Computed values

HfZrGe4Si2O16 (C2/m)
functional: DFT (PBEsol)
volume: 9.8 Å^3/atom

HfGeSi2O8 (#44), P = 20 GPa
functional: SevenNet-l3i5 (machine-learned potential)
volume: 8.9 Å^3/atom

RbAgO (#139), -1% equibiaxial strain in (100)
functional: DFT (r2SCAN)
volume: 24.1 Å^3/atom
expt.: unstrained RbAgO (I4/mmm): volume 23.74 Å³/atom (diffraction)

LiI (Fm-3m)
functional: DFT (PBEsol)
volume: 25.7 Å^3/atom
expt.: volume 27.00 Å³/atom (diffraction)

TcN (P63/mmc), -1.2% biaxial strain in the (0001) plane
functional: CHGNet 0.3.0 (machine-learned potential)
volume: 9.7 Å^3/atom

InBN2 (#160), P = 10 GPa
functional: AM05
volume: 10.0 Å^3/atom

bismuth oxyselenide (Bi2O2Se) (#139), uniaxially strained by -3% along [001]
functional: PET-OMAD-S (machine-learned potential)
volume: 17.8 Å^3/atom
expt.: unstrained Bi2O2Se (I4/mmm): volume 18.49 Å³/atom (diffraction)

Nb2VRe (#10), uniaxially strained by +2% along [010]
functional: PET-OMat-S (machine-learned potential)
volume: 16.2 Å^3/atom